## LaRhGe in Pmmn, no spin
r2SCAN+rVV10 results
volume: 22 Å³ per atom

## K$_2$CuInCl$_6$ in R3
rev-vdW-DF2 results
volume: 27 Å³ per atom

## Sr$_2$Zn$_2$O$_2$SeS in P3m1
r²SCAN results
volume: 20 Å³ per atom

## K$_4$MoO$_5$ in P-1
r²SCAN results
volume: 18 Å³ per atom

## Re$_3$Ge$_3$As$_4$ in Im-3m
r²SCAN results
volume: 17 Å³ per atom

## beta-Li2TiO3 in C2/c
HSE06 results
volume: 9 Å³ per atom
experiment: volume = 8.86 Å³/atom (diffraction)

## AgPb$_7$I$_{16}$ in C2/m
rev-vdW-DF2 results
volume: 41 Å³ per atom

## Tl$_8$Si$_3$Te$_3$S$_7$ in P1
r2SCAN+rVV10 results
volume: 30 Å³ per atom